First-principles data

[PBEsol] B20 MnGe, (001) biaxial strain, ε = -0.75%: spin polarisation near the Fermi level = 6.75 %, largest spin moment on one atom = 1.943 μB, energy relative to the unstrained cell = 1.772 meV/atom, mean in-plane stress, positive in tension = -2.420 GPa; vs experimental value: unstrained MnGe (B20, P213): ordered moment 1.81 μB (for Mn, neutron powder diffraction)
[PBEsol] Gd₂Au₂GaSb (P-6m2, no. 187) (remark: doubtful): spin polarisation near the Fermi level = 12.36 %
[rev-vdW-DF2] CrTaTe₄ (P-6m2, no. 187): spin polarisation near the Fermi level = 34.22 %, largest spin moment on one atom = 2.352 μB
[PBE] La₂MnAlO₆ (P4/mmm, no. 123), under 16 GPa (remark: doubtful): spin polarisation near the Fermi level = -54.77 %
[PBEsol] Re₃Co₃Pt₂ (Amm2, no. 38): spin polarisation near the Fermi level = -11.71 %, largest spin moment on one atom = 1.363 μB
[PBEsol] CeAuSn (P6₃mc, no. 186), +2% strain along [0001], no Poisson relaxation: spin polarisation near the Fermi level = 93.87 %, largest spin moment on one atom = 0.869 μB, energy relative to the unstrained cell = 2.313 meV/atom, uniaxial stress, positive in tension = 1.615 GPa
[PBEsol] Sr₂CeWS₆ (P4/mmm, no. 123): spin polarisation near the Fermi level = -0.49 %
[PBE] Zr₂VTiSe₈, sheet: spin polarisation near the Fermi level = 64.86 %, largest spin moment on one atom = 1.089 μB
[PBE] Nb2TiVO8 (Pmmm): spin polarisation near the Fermi level = 54.71 %, largest spin moment on one atom = 1.380 μB
[PBE+D3(BJ)] VMoS₂Se₂ (P3m1, no. 156), (0001) biaxial strain, ε = +1.5%: spin polarisation near the Fermi level = -48.66 %, largest spin moment on one atom = 0.728 μB, energy relative to the unstrained cell = 5.388 meV/atom, mean in-plane stress, positive in tension = 3.247 GPa
[WC] MnPtSb (P-43m): spin polarisation near the Fermi level = 3.95 %, largest spin moment on one atom = 3.758 μB; vs experimental value: MnPtSb (F-43m): ordered moment 4.02 μB (for Mn, the spin part alone, by x-ray magnetic circular dichroism)
[PBE] CoRu (R-3m) (remark: not the ground state; doubtful): spin polarisation near the Fermi level = -14.34 %, largest spin moment on one atom = 1.101 μB